Calculated properties

PBE gives WC-type MoN [No. 187] (remark: without LO-TO splitting) a highest zone-center phonon frequency of 486 cm⁻¹. PET-MAD-S 1.6 (machine-learned potential) gives HfZrN2 [P-6m2] (+1.2% uniaxial strain along [0001]) a lowest optical phonon at the zone centre (negative if imaginary) of 149.8 cm⁻¹. HSE06 gives ZrSn3Se8 [No. 164] a computed smallest direct gap of 1.387 eV. PBE predicts that Ru3Pt [No. 44] (+2.25% biaxial strain parallel to (001)) has a density of states within about 0.2 eV of the Fermi level of 1.232 states/eV per atom, a mean Fermi velocity of 3.555 10⁵ m/s and a mean in-plane stress, positive in tension of 11.55 GPa. PET-OMat-S (machine-learned potential) gives MgGa2C2 [P-6m2] a volume of 14 Å³ per atom. PBE+U gives TlFe5O8 [No. 12] a formation energy of -1.5 eV per atom. SevenNet-0 (machine-learned potential) predicts that Sc4YN5 [No. 71] has a lowest optical phonon at the zone centre (negative if imaginary) of 141.3 cm⁻¹. PET-OMAD-S (machine-learned potential) predicts that ScPb2BiS6 [No. 225] has a lowest optical phonon at the zone centre (negative if imaginary) of -163.6 cm⁻¹. PBE predicts that MnFeCo3Ni3 [No. 115] (-1% biaxial strain parallel to (001)) has a volume of 11 Å³ per atom. PBEsol gives WMo5 [No. 123] (uniaxial strain ∥ [001]: -2.4%) a computed band gap of 0.0 eV. r²SCAN gives Fe2PtPd [No. 123] (in the ferromagnetic phase) a net magnetic moment of 1.8 μB per atom. r²SCAN predicts that GeHfSiO6 [No. 1] (remark: doubtful: it includes the strain energy of another functional's geometry) has a formation energy of -2.8 eV per atom. PBEsol gives HfGe2SiO8 [No. 65] (uniaxial strain ∥ [010]: +1.2%) a longest distance from Hf to its first shell of neighbours of 2.062 Å and a mean transverse strain of -0.093 %. MACE-MPA-0 (machine-learned potential) predicts that LaLuAl2O6 [No. 125] has a formation energy of -3.4 eV per atom. r²SCAN gives GeHfO4 [No. 186] a mean electron effective mass of 0.69 electron masses. PBE predicts that cubic MgZrF6 (20 GPa) has a computed smallest direct gap of 7.431 eV. MACE-MPA-0 (machine-learned potential) gives Fe2Ga [No. 65] a formation energy of 0.0 eV per atom. Stillinger-Weber (force field) gives CdZnSe2 [No. 160] an energy relative to the P-4m2 structure of 5.67 meV/atom. MACE-MPA-0+D3(BJ) (machine-learned potential) predicts that tetragonal perovskite SrZrO3 has a formation energy of -3.5 eV per atom. Experimentally, SrZrO3 (Pnma) has a formation enthalpy of -1767.3 kJ/mol (298 K). PBEsol gives Co3Al5 [Pm] (+1% biaxial strain in the (001) plane) a density of states within about 0.2 eV of the Fermi level of 0.666 states/eV per atom, an energy relative to the unstrained cell of 2.383 meV/atom and a mean in-plane stress, positive in tension of 2.976 GPa. PBE predicts that CaMgF4 [No. 65] (uniaxial strain ∥ [100]: +1.2%) has a volume of 14 Å³ per atom. PBEsol gives RuCoNiSi6 [P3m1] (+3% biaxial strain in the (0001) plane) a strain normal to the (0001) plane of -2.331 %. rev-vdW-DF2 gives CuGaO2 [Cmc21] (+4.5% biaxial strain in the (010) plane) a volume of 12 Å³ per atom. Measurements on unstrained CuGaO2 (R-3m) find a volume of 11.32 Å³/atom (diffraction). PBE gives LaB12Pb [No. 123] a computed band gap of 0.0 eV.